Calculated properties

crystal, symmetry, case, theory, V/N [Å³ per atom], expt.
calcium difluoride (CaF2), "Fm-3m, no. 225", -, PBE, 14.0, volume 13.59 Å³/atom (diffraction)
LaAsP2, "C2/m, no. 12", (010) plane strained biaxially by +1.5%, r²SCAN, 21.9, -
cubic Li3Bi, Fm-3m, +2.4% biaxial strain in the (001) plane, r²SCAN, 19.4, -
ordered Hf0.75Zr0.25Se2, "I-42m, no. 121", -, SevenNet-l3i5 (machine-learned potential), 24.0, -
manganese monotelluride (MnTe), "P63/mmc, no. 194", -, LDA, 21.5, volume 25.20 Å³/atom (diffraction)
WGeO4, "P213, no. 198", -, r2SCAN+rVV10, 15.0, -
AlInO3, "R3c, no. 161", -, MACE-MPA-0 (machine-learned potential), 10.6, -
WP, Fm-3m, at 2.5 GPa, optB86b-vdW, 15.0, WP (Pnma) at ambient pressure: volume 14.39 Å³/atom (diffraction)
CoAl, P213, -0.5% uniaxial strain along [001], PBEsol, 11.7, -
Zr8Mo4CN3, P-3m1, -, r²SCAN, 16.1, -
ZnGaAlO4, "R3m, no. 160", -, SevenNet-0 (machine-learned potential), 10.6, -
rock-salt hafnium(IV) carbide, -, P = 10 GPa, PBEsol, 11.8, -
CaBaF2Cl2, "R-3m, no. 166", P = 2 GPa, PBE, 23.2, -
TiCrO4, Pmn21, -, PBEsol, 10.7, -
CsCl-type caesium bromide, "Pm-3m, no. 221", P = 3 GPa, PET-MAD-S 1.6 (machine-learned potential), 35.0, -
Ni4VSi10, "R-3m, no. 166", -, SevenNet-0 (machine-learned potential), 13.7, -